Calculated properties

1. SnMoS₂Se₂ [P3m1], -0.75% biaxial strain parallel to (0001): rVV10 N(E) within ~0.4 eV of EF 0.274 states/eV per atom, energy difference ΔE with respect to the unstrained lattice 0.991 meV/atom, mean biaxial stress (tension positive) -0.793 GPa
2. SnSi7 [Pm]: r2SCAN meta-GGA a 6.503 Å, cell parameter along the b axis 3.922 Å, c 6.815 Å, density 3.012 g cm⁻³, mean distance to the closest neighbouring atom 2.380 Å, conventional unit-cell parameter β 90.02 deg
3. InGaAlN₃ [P3m1], +0.75% biaxial strain parallel to (0001): DFT (PBEsol) strain perpendicular to the (0001) plane -0.440 %
4. NaZnCO₃F [P6̄m2], P = 4 GPa: DFT (PBE) average electron effective mass 0.43 m_e
5. PbSn₄S₅ [I4/mmm], +0.8% biaxial strain parallel to (001): MACE-MPA-0 (machine-learned potential) volume 26 Å³ per atom
6. Ni₄GeSi [P6̄m2], P = 2.5 GPa: PET-OMAD-S (machine-learned potential) volume 11 Å³ per atom
7. PtNi₃GeSi [P3m1]: DFT (PBE) N(E) within ~0.4 eV of EF 0.471 states/eV per atom
8. InN, +0.5% biaxial strain parallel to (0001): DFT (PBEsol) frequency of the lowest Γ-point optical mode (negative values denote imaginary frequencies) 84.89 cm-1
9. HfZr₂TiN₄ [Cm]: PW91 theoretical energy gap 0.0 eV
10. MoAg [Cmmm]: PET-MAD-S 1.6 (machine-learned potential) enthalpy of formation 0.6 eV/atom
11. GaAl₂PAs₂ [P3m1], P = 6 GPa: GW (G0W0 from PBE) theoretical direct gap Eg,dir 2.735 eV
12. Ru, +2.25% biaxial strain parallel to (0001): optB86b-vdW volume 14 Å³ per atom [expt.: unstrained Ru (P63/mmc): volume 13.55 Å³/atom (diffraction)]
13. SiC [P63/mmc]: PW91 volume 9 Å³ per atom [expt.: SiC (R3m): volume 10.33 Å³/atom (diffraction)]
14. Al₂AsSb [R3m], under biaxial strain of +1.5% in the (0001) plane, other dimensions fixed: DFT-LDA (remark: doubtful) energy difference ΔE with respect to the unstrained lattice 5.154 meV/atom
15. WMoS4 [P-6m2]: DFT-LDA volume 17 Å³ per atom
16. Al2SeS, sheet, on the lattice of Ga2SeS: HSEsol VBM depth below vacuum 6.6 eV